TASK run on monoclinic Zr3Pt2Si4 (C2/m) finished: near-Fermi-level density of states (DOS, window half-width ≈ 0.2 eV) = 0.251 states/eV per atom
HSE06 hybrid DFT run on tetragonal Ti3Pt4Bi4 (I-42m), +2% biaxial strain parallel to (100) finished: computed Eg^dir = 1.464 eV, energy relative to the unstrained structure = 7.355 meV/atom, average in-plane stress (σxx + σyy)/2 (tensile > 0) = 2.687 GPa
r2SCAN meta-GGA run on hexagonal LuAl2Ga6 (P6/mmm) (remark: doubtful: the k-mesh, or the interpolation on it, may be too coarse) finished: near-Fermi-level density of states (DOS, window half-width ≈ 0.2 eV) = 0.337 states/eV per atom
PET-OMat-S+D3(BJ) (machine-learned potential) run on orthorhombic AuS2Br (C222_1) finished: ΔEf = -0.20 eV atom⁻¹
DFT-LDA run on Mn8Cr (I4/mmm) finished: magnetization M = 0.28 μ_B/atom
r2SCAN meta-GGA run on trigonal ScSnIO6 (P312) (remark: doubtful: two programs disagree under PBEsol) finished: RI at 589 nm = 2.934, optical extinction coefficient at a wavelength of 589 nm = 0.226, RI at 193 nm = 2.391, optical extinction coefficient at a wavelength of 193 nm = 1.475
GGA-PBEsol run on orthorhombic IrPt2CoAl4 (Cmmm) finished: near-Fermi-level density of states (DOS, window half-width ≈ 0.2 eV) = 0.291 states/eV per atom
PET-OMat-S (machine-learned potential) run on Ti (P6/mmm) finished: elastic tensor component C44 = 49.07 GPa, ν_VRH = 0.252, longitudinal acoustic velocity (polycrystalline average) = 6.400 km s⁻¹, aggregate shear-wave velocity VS = 3.685 km s⁻¹, θD^el = 472.5 K; vs observed: C44 70.5 GPa (300 K, measured polycrystal stiffness); Ti (P63/mmc): longitudinal speed of sound 6130 m/s (293 K), transverse speed of sound 3.1 km/s (iodide titanium crystal bar), Debye temperature 430 K (approximate value); Ti (α (hcp), P63/mmc): Poisson's ratio 0.33 (293 K)
BLYP run on trigonal CdLaAu2Zn2 (P-3m1), under uniaxial strain of +2.25% in the [11-20] direction finished: near-Fermi-level density of states (DOS, window half-width ≈ 0.2 eV) = 0.545 states/eV per atom
r2SCAN meta-GGA run on tetragonal GdCu2O4 (I4_1/a) finished: V/N = 11.1 Å³/atom
HSE06 hybrid DFT run on Cd2Zn3Se3Te2 (R3m), at 0.5 GPa finished: lattice constant a = 4.255 Å, c = 52.59 Å, ρ = 5.516 g/cm³, mean nearest-neighbour distance = 2.573 Å, shortest bond length from Se to its first coordination sphere = 2.457 Å, first-shell Se bond distance (max.) = 2.651 Å
GGA-PBEsol run on Fe5Pt4Ni4 (I4/m) finished: ΔEf = -0.10 eV atom⁻¹
OFR2 run on monoclinic Ti6C5S (C2/m), external pressure of 6 GPa finished: near-Fermi-level density of states (DOS, window half-width ≈ 0.4 eV) = 0.296 states/eV per atom
GGA-PBEsol run on cubic HfMnRhFe (F-43m) finished: V/N = 14.1 Å³/atom
WC run on cubic Cu2TiO4 (Fd-3m) (remark: doubtful: it includes the strain energy of another functional's geometry) finished: ΔEf = -1.49 eV atom⁻¹
r2SCAN meta-GGA run on orthorhombic Ba4CuAgO8 (Cmmm) finished: ΔEf = -1.90 eV atom⁻¹
HSE06 hybrid DFT run on rhombohedral ordered Cd0.6Hg0.4Se0.6Te0.4 (R3m), external pressure of 4 GPa finished: near-Fermi-level density of states (DOS, window half-width ≈ 0.2 eV) = 0.193 states/eV per atom
BEEF-vdW run on orthorhombic Cu2Au3Sb (Cmmm) finished: ΔEf = 0.05 eV atom⁻¹
GGA-PBEsol run on monoclinic AgAlSTe (C2), ordered variant in C2 finished: CBM effective mass = 0.17 m0
HSE06 hybrid DFT run on tetragonal Sc3Co2Ga (P4/mmm), FM spin arrangement finished: near-Fermi-level density of states (DOS, window half-width ≈ 0.4 eV) = 0.284 states/eV per atom, spin polarization around the Fermi energy = 24.13 %, largest single-site spin moment (m_max) = 1.528 Bohr magnetons
OFR2 run on TiPt2Si6 (P-3m1), on the lattice of TiNi2Si6 finished: near-Fermi-level density of states (DOS, window half-width ≈ 0.2 eV) = 0.395 states/eV per atom
rev-vdW-DF2 run on trigonal Bi4As2Se3 (P-3m1), under uniaxial strain of +1.5% in the [1-100] direction finished: energy relative to the unstrained structure = 1.402 meV/atom, uniaxial tensile stress (negative in compression) = 1.082 GPa
HISS run on orthorhombic SnH3BrClF (Pnma) finished: computed bandgap = 4.79 eV
GGA-PBEsol run on tetragonal Ti5Co4Ag (P4/mmm), under uniaxial strain of +1.5% in the [110] direction finished: average transverse strain = -0.562 %
DFT-LDA run on tetragonal MgSc2Co (P4/mmm) finished: near-Fermi-level density of states (DOS, window half-width ≈ 0.2 eV) = 0.814 states/eV per atom, average Fermi velocity = 2.928 10⁵ m/s, largest single-site spin moment (m_max) = 0.000 Bohr magnetons
DFT-LDA run on hexagonal Hf4AuHgC2 (P-6m2) (remark: doubtful: it includes the strain energy of another functional's geometry) finished: ΔEf = -0.73 eV atom⁻¹
HSE06 hybrid DFT run on UAu2 (Cmmm), +3% biaxial strain in the (001) plane, other dimensions held finished: computed bandgap = 0.00 eV
r2SCAN meta-GGA run on rhombohedral CdTiCl6 (R-3) (remark: doubtful) finished: hole effective mass mh* harmonically averaged over directions = 1.442 m0
GGA-PBEsol run on orthorhombic Co2Pt2Ni (Imm2), -0.75% biaxial strain parallel to (001) finished: magnetization M = 0.98 μ_B/atom
GGA-PBEsol run on tetragonal Ag8Ga (I4/mmm) finished: frequency of the lowest Γ-point optical mode (negative values denote imaginary frequencies) = 82.64 cm^-1
GGA-PBEsol run on tetragonal Ti2Co3Ni2Al3 (P4mm), +4.5% strain along the [100] axis, no transverse cell relaxation finished: computed bandgap = 0.00 eV
GGA-PBEsol run on In2Al5P5N2 (R3m) finished: ΔEf = -0.40 eV atom⁻¹